DFT results

W2MoN3 [Imm2] (+2.4% biaxial strain in the (001) plane) was studied in r2SCAN, where its atomic volume equals 10.5 Å^3/atom. Within SevenNet-0 (machine-learned potential), Si2Sn3 [No. 8] (-2% biaxial strain in the (001) plane) is found to have an E(ε) − E(0) of 4.454 meV atom⁻¹ and an avg. in-plane stress (+ = tension) of -1.189 GPa. Lu2InGaO6 [P-6m2] was studied in HSE06@PBE, where its calculated lowest direct band-gap energy E_dir equals 4.050 eV. As measured, unstrained ScN (Fm-3m) has a volume of 11.46 Å³/atom (diffraction). Within LDA, rock-salt scandium nitride [No. 225] (-1.2% uniaxial strain along [110]) is found to have an atomic volume of 10.8 Å^3/atom. AuPdSb4Sn4 [No. 21] was studied in PBE, where its formation enthalpy equals -0.04 eV atom⁻¹. Within PBE+D3(BJ), Bi2STe2 [No. 166] (+0.8% biaxial strain in the (0001) plane) is found to have an E(ε) − E(0) of 0.808 meV atom⁻¹ and an avg. in-plane stress (+ = tension) of 0.571 GPa. Within PBEsol, Nb3AsP2 [C2] (-1.6% biaxial strain in the (001) plane) is found to have an atomic volume of 15.7 Å^3/atom. pyrite-type AlHO2 was studied in HSE06@PBE, where its calculated band-gap energy equals 7.33 eV. Within MEAM (force field), Fe3Co2Ni [P4/mmm] (-2.4% biaxial strain in the (001) plane) is found to have an E(ε) − E(0) of 2.963 meV atom⁻¹ and an avg. in-plane stress (+ = tension) of -1.408 GPa. Measurements on BaTiO3 (P4mm) at ambient pressure find a longitudinal speed of sound of 5.3 km/s (piezoelectric transducer material) and a transverse speed of sound of 3160 m/s (298 K, poled ceramic, constant D (piezoelectrically stiffened)). Within r2SCAN, cubic perovskite barium titanate (at 4 GPa) is found to have an isotropic aggregate VP of 7.689 km s⁻¹, a transverse elastic wave velocity in the polycrystal of 4.514 km s⁻¹ and a ΘD (elastic) of 642.3 K. Within PBEsol, Pb4Pt [No. 125] (at 1.5 GPa) is found to have a relative volume variation of -2.395 %. Within r2SCAN, Al4AsP3 [No. 121] is found to have a density of 2.720 g/cc, an average distance from each atom to its closest neighbor of 2.380 Å, an a of 5.522 Å, a lattice constant c of 11.04 Å and a mean distance between the aluminum site and the 4 closest atoms of 2.391 Å. Within TPSS, C2GaInMn6 [No. 123] (-3% biaxial strain in the (001) plane) is found to have a magnetic moment of 0.97 μB per atom. In the lab, RbBr (rocksalt, Fm-3m) at ambient pressure shows a band gap of 7.4 eV. rock-salt rubidium bromide [No. 225] (at 2 GPa) was studied in GW (G₀W₀@PBE), where its calculated band-gap energy equals 6.91 eV. Within PBE, Ag2F5LiNa2 [No. 44] (at 9 GPa) is found to have an a of 3.032 Å, a length of lattice vector b of 4.630 Å, a lattice constant c of 16.80 Å, a density of 5.119 g/cc, an average distance from each atom to its closest neighbor of 2.179 Å and a smallest first-neighbour distance of fluorine of 1.946 Å. A 2D sheet of OSe2Y2 was studied in HSE06, where its conduction band minimum below the vacuum level equals 4.30 eV. CrMoN2 [No. 123] was studied in MACE-MPA-0 (machine-learned potential), where its atomic volume equals 9.6 Å^3/atom. Within optB86b-vdW, VWS4 [Cm] is found to have a density of electronic states g(E) within roughly 0.2 eV on either side of the Fermi level of 0.483 states/eV per atom. In the lab, CuPd (Pm-3m) shows a volume of 13.34 Å³/atom (diffraction). CsCl-type CuPd was studied in LAK, where its atomic volume equals 14.3 Å^3/atom. Ga3STe2 [No. 164] was studied in SevenNet-l3i5 (machine-learned potential), where its atomic volume equals 23.9 Å^3/atom. Within PBE+D3(BJ), Mo3S5TaTe3 [No. 6] is found to have a formation enthalpy of -0.68 eV atom⁻¹. ZrPtSi [F-43m] was studied in HSE06, where its calculated band-gap energy equals 1.81 eV. Within RPBE, AlBi2Ga [No. 115] (+2% uniaxial strain along [001]) is found to have an E(ε) − E(0) of 1.572 meV atom⁻¹ and an applied uniaxial stress (σ > 0 for tension) of 0.730 GPa. Within PBE, CoNi2Sn6 [No. 139] is found to have a second-order elastic constant C33 of 135.1 GPa, a second-order elastic constant C44 of 26.98 GPa, a ν_VRH of 0.320, an isotropic aggregate VP of 3.961 km s⁻¹, a transverse elastic wave velocity in the polycrystal of 2.039 km s⁻¹ and a ΘD (elastic) of 246.0 K.